DFT results

## LaIrSi<sub>3</sub> (I4mm, No. 107), biaxial ε<sub>∥</sub> = -1%, (001) plane
r2SCAN meta-GGA results
lowest zone-center optical phonon frequency (negative if imaginary): 118.0 cm⁻¹

## Li8Se3O (Pm-3m)
RPBE results
lowest zone-center optical phonon frequency (negative if imaginary): -140.4 cm⁻¹

## GaAlSb<sub>2</sub> (P3m1, No. 156)
DFT (PBEsol) results
lowest zone-center optical phonon frequency (negative if imaginary): 40.64 cm⁻¹

## YBiSbO<sub>4</sub>Br (I4/mmm, No. 139), (001)-plane biaxial strain: +1.5%, cell clamped out of plane
DFT (PBEsol) results
lowest zone-center optical phonon frequency (negative if imaginary): 58.00 cm⁻¹

## SnS<sub>2</sub> (tin disulfide) (Fd-3m, No. 227), +2% uniaxial deformation along [110]
r2SCAN meta-GGA results
lowest zone-center optical phonon frequency (negative if imaginary): 62.99 cm⁻¹
orientationally averaged electronic relative permittivity ε<sub>r</sub>,∞: 6.354
orientationally averaged refractive index in the long-wavelength limit: 2.521
experiment: unstrained SnS2 (P-3m1): electronic permittivity = 5.7 (along c), refractive index = 2.16 (along c)

## Au<sub>2</sub>Bi (Fd-3m, No. 227), P = 0.5 GPa
PET-OMAD-S (machine-learned potential) results
lowest zone-center optical phonon frequency (negative if imaginary): 16.06 cm⁻¹

## MgScLuO<sub>4</sub> (I4mm, No. 107)
SevenNet-0 (machine-learned potential) results
lowest zone-center optical phonon frequency (negative if imaginary): -246.7 cm⁻¹

## hcp magnesium (P6<sub>3</sub>/mmc, No. 194), (10-10)-plane biaxial strain: +3%, cell clamped out of plane
DFT (PBEsol) results
lowest zone-center optical phonon frequency (negative if imaginary): 115.8 cm⁻¹

## beta-SnF2 (P212121)
DFT (PBEsol) results
lowest zone-center optical phonon frequency (negative if imaginary): 44.14 cm⁻¹
orientationally averaged electronic relative permittivity ε<sub>r</sub>,∞: 3.715
orientationally averaged refractive index in the long-wavelength limit: 1.927

## ZnSiN<sub>2</sub> (zinc silicon nitride) (R3m, No. 160)
PET-OMAD-S (machine-learned potential) results
lowest zone-center optical phonon frequency (negative if imaginary): 173.0 cm⁻¹

## InGa<sub>2</sub>Sb<sub>3</sub> (I-4m2, No. 119), biaxial ε<sub>∥</sub> = +1.2%, (100) plane
r2SCAN meta-GGA results
lowest zone-center optical phonon frequency (negative if imaginary): 44.19 cm⁻¹

## K<sub>2</sub>PtC<sub>2</sub> (P-3m1, No. 164), under +1.8% shear between [11-20] and [1-100]
DFT (PBE) results
lowest zone-center optical phonon frequency (negative if imaginary): 51.74 cm⁻¹

## tetragonal bismuth oxychloride (P4/nmm, No. 129), P = 4 GPa
PBE+D3(BJ) results
lowest zone-center optical phonon frequency (negative if imaginary): 76.93 cm⁻¹
orientationally averaged electronic relative permittivity ε<sub>r</sub>,∞: 6.370

## FePtNi<sub>6</sub> (P4/mmm, No. 123)
PET-OMat-S (machine-learned potential) results
lowest zone-center optical phonon frequency (negative if imaginary): 115.8 cm⁻¹

## GaAlP<sub>2</sub> (P3m1, No. 156), P = 1 GPa
DFT (PBEsol) results
lowest zone-center optical phonon frequency (negative if imaginary): 85.01 cm⁻¹
orientationally averaged electronic relative permittivity ε<sub>r</sub>,∞: 9.430

## NaO (sodium peroxide) (Immm, No. 71), biaxial ε<sub>∥</sub> = -3.6%, (010) plane
DFT (PBE) results
lowest zone-center optical phonon frequency (negative if imaginary): 209.4 cm⁻¹
orientationally averaged electronic relative permittivity ε<sub>r</sub>,∞: 2.400
orientationally averaged refractive index in the long-wavelength limit: 1.549

## InGaPAs (P3m1), -2.4% biaxial strain in the (0001) plane
GFN1-xTB (tight binding) results
lowest zone-center optical phonon frequency (negative if imaginary): 34.17 cm⁻¹

## wurtzite zinc sulfide, biaxial ε<sub>∥</sub> = +1%, (0001) plane
PET-MAD-S 1.6 (machine-learned potential) results
lowest zone-center optical phonon frequency (negative if imaginary): 69.62 cm⁻¹

## L10 AuCu, biaxial ε<sub>∥</sub> = -0.5%, (001) plane
PET-OMat-S (machine-learned potential) results
lowest zone-center optical phonon frequency (negative if imaginary): 144.9 cm⁻¹

## Al<sub>2</sub>O<sub>3</sub> (alumina) (R3m, No. 160)
DFT (PBE) results
lowest zone-center optical phonon frequency (negative if imaginary): 220.2 cm⁻¹
orientationally averaged electronic relative permittivity ε<sub>r</sub>,∞: 3.282
orientationally averaged refractive index in the long-wavelength limit: 1.812
experiment: Al2O3 (R-3c): electronic permittivity = 3.1 (single crystal, 300 K); Al2O3 (phase not stated): refractive index = 1.76 (at 500 nm, bulk)

## LiOH (P4/nmm), -2.4% uniaxial strain along [110], other dimensions held
PBE+D3(BJ) results
remark: doubtful
lowest zone-center optical phonon frequency (negative if imaginary): 260.8 cm⁻¹

## YPaO<sub>4</sub> (I4<sub>1</sub>/amd, No. 141), (001)-plane biaxial strain: +4.5%, cell clamped out of plane
DFT (PBEsol) results
lowest zone-center optical phonon frequency (negative if imaginary): 80.45 cm⁻¹
orientationally averaged electronic relative permittivity ε<sub>r</sub>,∞: 5.548
orientationally averaged refractive index in the long-wavelength limit: 2.356
birefringence Δn (n<sub>e</sub> − n<sub>o</sub>): 0.016

## LiAgClBr (P4/mmm, No. 123), biaxial ε<sub>∥</sub> = -1.2%, (100) plane
DFT (PBE) results
remark: doubtful
lowest zone-center optical phonon frequency (negative if imaginary): -131.5 cm⁻¹

## PbI<sub>2</sub> (lead iodide), ultrathin sheet, biaxial strain ε<sub>∥</sub> = -1%
DFT (PBE) results
lowest zone-center optical phonon frequency (negative if imaginary): 55.05 cm⁻¹

## CaSO<sub>4</sub> (calcium sulfate) (F-43m, No. 216), -2% uniaxial deformation along [111]
DFT (PBE) results
lowest zone-center optical phonon frequency (negative if imaginary): -40.21 cm⁻¹
orientationally averaged electronic relative permittivity ε<sub>r</sub>,∞: 1.836
orientationally averaged refractive index in the long-wavelength limit: 1.355
birefringence Δn (n<sub>e</sub> − n<sub>o</sub>): -0.003
experiment: unstrained CaSO4 (anhydrite, Cmcm): electronic permittivity = 2.5 (polycrystal, at optical frequencies), size of the birefringence = 0.044 (single crystal, average value for the natural mineral); unstrained CaSO4 (anhydrite, orthorhombic): refractive index = 1.576 (at 589 nm)

## hcp Hf (P63/mmc)
DFT-LDA results
lowest zone-center optical phonon frequency (negative if imaginary): 75.36 cm⁻¹

## Rb<sub>3</sub>CuO<sub>2</sub> (R-3c, No. 167)
SevenNet-0 (machine-learned potential) results
lowest zone-center optical phonon frequency (negative if imaginary): 39.65 cm⁻¹

## TeMoO6 (P4mm)
r2SCAN meta-GGA results
lowest zone-center optical phonon frequency (negative if imaginary): -116.0 cm⁻¹

## MgSnP<sub>2</sub> (P3m1, No. 156)
revPBE results
lowest zone-center optical phonon frequency (negative if imaginary): 75.20 cm⁻¹

## Ba<sub>2</sub>PSbS<sub>6</sub> (Fm-3m, No. 225)
PET-OMAD-S (machine-learned potential) results
lowest zone-center optical phonon frequency (negative if imaginary): -119.0 cm⁻¹

## InScAl<sub>2</sub>N<sub>4</sub> (Pmm2, No. 25)
PET-OMAD-S (machine-learned potential) results
lowest zone-center optical phonon frequency (negative if imaginary): -255.2 cm⁻¹

## SrSi<sub>2</sub> (strontium disilicide) (P4<sub>1</sub>32, No. 213), biaxial ε<sub>∥</sub> = -3%, (111) plane
PET-OMat-S (machine-learned potential) results
lowest zone-center optical phonon frequency (negative if imaginary): 81.85 cm⁻¹